Computed values

Crystal, Symmetry, System, expt., Theory, Remark, Result
skippenite (Bi2Se2Te), -, "lithium-on-bismuth substitution, sublattice concentration 1/14", "undoped Bi2Se2Te (alloy, R-3m): band gap 0.25 eV (ARPES at 10-80 K)", HSE06+D3(BJ), -, calculated largest gap near EF 1.111 eV
AsPbRb, "P63mc, no. 186", -, -, vdW-DF3-opt1, -, calculated largest gap near EF 0.503 eV; calculated ε(lowest unoccupied) − ε(highest occupied) 0.503 eV
MgO8Pt3, "R-3m, no. 166", -, -, DFT (LDA), -, calculated largest gap near EF 1.177 eV; calculated ε(lowest unoccupied) − ε(highest occupied) 0.041 eV
PbSSnTe, "P-1, no. 2", "neutral hydrogen interstitial, supercell size: 32 atoms", -, hybrid DFT (HSE06), -, calculated largest gap near EF 0.419 eV; calculated ε(lowest unoccupied) − ε(highest occupied) 0.000 eV
Hf2ZrTiS8, P3m1, "neutral S vacancy (site 6 of 8), 36-atom cell", -, DD-RSH-CAM, doubtful, calculated largest gap near EF 0.994 eV
anticotunnite Li2O, -, "selenium-on-oxygen substitution, sublattice concentration 1/16", undoped Li2O (Fm-3m): band gap 8.0 eV (single crystal), PBEsol+D3(BJ), -, calculated largest gap near EF 4.935 eV; calculated ε(lowest unoccupied) − ε(highest occupied) 4.935 eV
Ag2CdS4Si, "Pmn21, no. 31", -, "band gap 2.56 eV (powder, diffuse reflectance)", hybrid DFT (HSE06), -, calculated largest gap near EF 2.238 eV; calculated ε(lowest unoccupied) − ε(highest occupied) 2.238 eV
wurtzite-derived N2SiZn, -, "germanium-on-nitrogen substitution (site 2 of 2), sublattice concentration 1/16", -, hybrid DFT (HSE06), -, calculated largest gap near EF 1.485 eV; calculated ε(lowest unoccupied) − ε(highest occupied) 0.999 eV; net spin magnetization integrated over the cell 1 μ_B; maximum site-projected spin moment 0.208 μ_B
S3Ti, "P21/m, no. 11", "cobalt-on-sulfur substitution (site 3 of 3), sublattice concentration 1/24", undoped S3Ti (P21/m): band gap 1.3 eV, GW (G0W0 from r2SCAN), -, calculated largest gap near EF 0.515 eV; calculated ε(lowest unoccupied) − ε(highest occupied) 0.515 eV
Ag2BiO3, Pnn2, "P substituting for O (site 1 of 3), 1 in 12", "undoped Ag2BiO3 (orthorhombic Pnn2): band gap 1.25 eV (ceramic, spectroscopic ellipsometry)", OFR2, -, calculated largest gap near EF 0.768 eV; calculated ε(lowest unoccupied) − ε(highest occupied) 0.000 eV
Bi2S4Sr, "R-3m, no. 166", "lead-on-bismuth substitution, sublattice concentration 1/8", -, DFT (LDA), "doubtful: the moment doesn't fit the electron count, so bands are partly filled on this k-mesh", calculated largest gap near EF 0.883 eV; calculated ε(lowest unoccupied) − ε(highest occupied) 0.000 eV
HfPtS4, P-3m1, -, -, rev-vdW-DF2, -, calculated largest gap near EF 0.561 eV; calculated ε(lowest unoccupied) − ε(highest occupied) 0.561 eV
CoK5O2Se, "P4/mmm, no. 123", "neutral oxygen vacancy, supercell size: 36 atoms", -, r2SCAN50, "doubtful: the run may have ended in a false, metastable or unconverged electronic or spin state", calculated largest gap near EF 1.978 eV; calculated ε(lowest unoccupied) − ε(highest occupied) 0.000 eV
tetragonal BaO4W, -, "zirconium-on-barium substitution, sublattice concentration 1/4", -, hybrid DFT (HSE06), -, calculated largest gap near EF 3.286 eV; calculated ε(lowest unoccupied) − ε(highest occupied) 0.649 eV
InGaAlP3, P21, -, -, DFT-PBEsol, -, calculated largest gap near EF 1.385 eV; calculated ε(lowest unoccupied) − ε(highest occupied) 1.385 eV
Ge3SiSn, "Cm, no. 8", "arsenic-on-germanium substitution (site 4 of 6), sublattice concentration 1/18", -, r2SCAN+rVV10, -, calculated largest gap near EF 0.209 eV; calculated ε(lowest unoccupied) − ε(highest occupied) 0.000 eV
rhombohedral Bi2Se3, R-3m, "Hf substituting for Bi, 1 in 14", "undoped Bi2Se3 (quintuple-layer structure, R-3m): band gap 0.3 eV (ARPES)", hybrid DFT (HSE06), -, calculated largest gap near EF 1.132 eV; calculated ε(lowest unoccupied) − ε(highest occupied) 0.000 eV
Ge8SSe2Te5, "Pm, no. 6", "neutral sulfur antisite on the selenium site (6-fold site), supercell size: 32 atoms", -, hybrid DFT (HSE06), -, calculated largest gap near EF 0.664 eV; calculated ε(lowest unoccupied) − ε(highest occupied) 0.664 eV
wurtz-stannite CdGeLi2S4, -, "neutral cadmium vacancy, supercell size: 32 atoms", "undoped CdGeLi2S4 (Pmn21): optical gap 3.1 eV (at an unstated temperature, by diffuse reflectance)", hybrid DFT (HSE06), -, calculated largest gap near EF 1.925 eV; calculated ε(lowest unoccupied) − ε(highest occupied) 1.182 eV; net spin magnetization integrated over the cell 2 μ_B; maximum site-projected spin moment 0.509 μ_B
Cd6S5Se, Cm, "neutral S vacancy (site 2 of 5), 36-atom cell", -, HSE06@PBE, -, calculated largest gap near EF 2.394 eV; calculated ε(lowest unoccupied) − ε(highest occupied) 2.394 eV
Ba2BiNbO6, R3, -, "Ba2BiNbO6 (double perovskite, R-3): band gap 2.8 eV (film, 300 K, UV-vis-NIR absorption)", rev-vdW-DF2, -, calculated largest gap near EF 2.841 eV; calculated ε(lowest unoccupied) − ε(highest occupied) 2.841 eV
Al4O7Sr, "C2/c, no. 15", "molybdenum-on-strontium substitution, sublattice concentration 1/4", "Al4O7Sr (C2/c): optical gap 5.11 eV (powder, doped with 15% Dy3+, combustion synthesis, UV absorption)", PBEsol0, -, calculated largest gap near EF 3.949 eV; calculated ε(lowest unoccupied) − ε(highest occupied) 3.949 eV; net spin magnetization integrated over the cell 4 μ_B; maximum site-projected spin moment 2.574 μ_B
CdHg5S6, "P1, no. 1", "neutral mercury antisite on the sulfur site (next to 2 Hg), supercell size: 24 atoms", -, rVV10, doubtful, calculated largest gap near EF 0.339 eV
chalcopyrite AgAlSe2, I-42d, "Co substituting for Al, 6.25% Co", "undoped AgAlSe2 (chalcopyrite, I-42d): band gap 2.55 eV", hybrid DFT (HSE06), doubtful, calculated largest gap near EF 1.396 eV